Calculated properties

Compound & Space group & System & Method & Remark & Result & observed \\
\hline
Cu2AuCl3 & P-3m1 & - & PBE+D3 & - & E_f -0.15 eV per atom & - \\
Li8GeO6 & P63cm & -1% uniaxial strain along [1-100] & GGA-PBEsol & - & volume 9.2 Å3/atom & unstrained Li8GeO6 (P63cm): volume = 9.37 Å³/atom (diffraction) \\
NbZrO4 & No. 123 & ε_[110] = +2.4%, uniaxial & GGA-PBE & - & volume 11.0 Å3/atom & - \\
CaReH9 & No. 194 & - & GGA-PBE & - & C13 23.62 GPa; C33 98.46 GPa; C44 3.71 GPa & - \\
YAlO3 & I4/mcm & - & HSE06@PBE & - & computed smallest direct gap 5.566 eV & - \\
Ag2PdBr4 & No. 123 & fixed K2PdBr4 cell & GGA-PBEsol & - & conduction-band effective mass 0.30 m_e & - \\
Sn2Ge2P2IBr & - & 2D sheet & GGA-PBEsol & doubtful & ionization potential (IP) 5.25 eV & - \\
FePTe3 & - & 2D sheet, in-plane uniaxial ε = +2%, ⊥ shortest lattice translation & GGA-PBEsol & - & EA 4.70 eV & - \\
Sc3AlN4 & P-43m & +1.5% uniaxial strain along [110] & GGA-PBEsol & - & lowest ω_opt(Γ) (< 0 if imaginary) 217.2 cm-1 & - \\
PbGeSe4 & No. 65 & - & GGA-PBEsol & - & DOS within ~0.2 eV of EF 0.828 states/eV per atom & - \\
Cd5S3Se2 & No. 160 & -1% (0001) biaxial strain & GGA-PBEsol & - & volume 25.7 Å3/atom & - \\
SiSn & No. 186 & +0.5% (0001) biaxial strain & optB88-vdW & - & volume 28.8 Å3/atom & - \\